First-principles data

Hg₂ZnTe₃ (mercury zinc telluride) [P3m1] was studied in MACE-MPA-0 (machine-learned potential), where its elastic constant C44 equals 13.43 GPa, its Poisson's ratio νH in the Hill approximation equals 0.318, its aggregate compressional wave velocity VP equals 2.920 km s⁻¹, its vt (polycrystal) equals 1.508 km s⁻¹ and its θD from the mean sound velocity equals 154.4 K.
PbAl₂SnO₆ (lead aluminum tin oxide) [P3̄m1] was studied in SevenNet-l3i5 (machine-learned potential), where its elastic constant C44 equals 78.31 GPa.
BaCaTi₂O₆ (barium calcium titanium oxide) [P4mm] was studied in PBE (remark: doubtful), where its elastic constant C44 equals 32.05 GPa and its hole effective mass (harmonic mean over directions) equals 1.587 m₀.
Within MACE-MPA-0 (machine-learned potential), Y₂PCl₃ [P4/mmm] is found to have an elastic constant C44 of 13.97 GPa.
BeHg₂Cd₂Te₅ (beryllium mercury cadmium telluride) [R3m] was studied in PET-OMAD-S (machine-learned potential), where its elastic constant C44 equals 12.97 GPa.
Within PET-MAD-S 1.6 (machine-learned potential), Rb₅Cl₄I [P4/mmm] is found to have an elastic constant C44 of 4.49 GPa.
Within SevenNet-0 (machine-learned potential), MgCuO₂ (magnesium copper oxide) [P3m1] is found to have an elastic constant C44 of 20.50 GPa.
SnZrSe₃ (tin zirconium selenide) [R3m] was studied in SevenNet-l3i5 (machine-learned potential), where its elastic constant C44 equals 6.58 GPa, its Poisson's ratio νH in the Hill approximation equals 0.399, its aggregate compressional wave velocity VP equals 3.555 km s⁻¹, its vt (polycrystal) equals 1.457 km s⁻¹ and its θD from the mean sound velocity equals 156.6 K.
InTe (indium telluride) [P6₃/mmc] was studied in PBEsol+D3(BJ), where its elastic constant C44 equals 12.98 GPa and its Poisson's ratio νH in the Hill approximation equals 0.272.
Within PBE, fcc Ir is found to have an elastic constant C44 of 256.2 GPa, a Poisson's ratio νH in the Hill approximation of 0.238, an aggregate compressional wave velocity VP of 5.417 km s⁻¹, a vt (polycrystal) of 3.176 km s⁻¹ and a θD from the mean sound velocity of 429.6 K. In experiments on Ir (Fm-3m), the C44 is 262 GPa (fcc), the Poisson's ratio is 0.26, the longitudinal speed of sound is 5.38 km/s (298 K), the transverse speed of sound is 3.14 km/s (cubic, 0 K) and the Debye temperature is 420 K (calorimetric, fit of specific heat).
Within MACE-MPA-0 (machine-learned potential), alpha-WC is found to have an elastic constant C44 of 231.1 GPa, a Poisson's ratio νH in the Hill approximation of 0.280, an aggregate compressional wave velocity VP of 7.260 km s⁻¹, a vt (polycrystal) of 4.013 km s⁻¹ and a θD from the mean sound velocity of 613.1 K. Experiment gives it a C44 of 328 GPa (single crystal), a Poisson's ratio of 0.22 (298 K), a longitudinal speed of sound of 7.18 km/s (ceramic, 98.5% dense, sound velocity measurement), a transverse speed of sound of 3980 m/s and a Debye temperature of 493 K (calorimetric).
Within PBEsol, B2 MgSc [Pm3̄m] is found to have an elastic constant C44 of 56.13 GPa, a Drude plasma energy ħω_p averaged over directions of 4.287 eV, a ρ0λ averaged over transport directions of 9.943 10⁻¹⁶ Ω m² and a Poisson's ratio νH in the Hill approximation of 0.262.
BaFe₂PbO₆ (barium iron lead oxide) [P4/mmm] was studied in PET-OMat-S (machine-learned potential), where its elastic constant C44 equals 86.12 GPa, its Poisson's ratio νH in the Hill approximation equals 0.263, its aggregate compressional wave velocity VP equals 5.429 km s⁻¹, its vt (polycrystal) equals 3.080 km s⁻¹ and its θD from the mean sound velocity equals 438.4 K.
Within PBEsol, L12 NbIr₃ is found to have an elastic constant C44 of 270.1 GPa, a Drude plasma energy ħω_p averaged over directions of 5.523 eV, a ρ0λ averaged over transport directions of 12.26 10⁻¹⁶ Ω m², a Poisson's ratio νH in the Hill approximation of 0.238, an aggregate compressional wave velocity VP of 5.825 km s⁻¹ and a vt (polycrystal) of 3.417 km s⁻¹.
Within MACE-MPA-0 (machine-learned potential), CuSe (copper selenide) [P4₂/mmc] is found to have an elastic constant C44 of 4.16 GPa.
Ta3Al5 [P4/mmm] was studied in PET-OMAD-S (machine-learned potential), where its elastic constant C44 equals 90.87 GPa and its Poisson's ratio νH in the Hill approximation equals 0.275.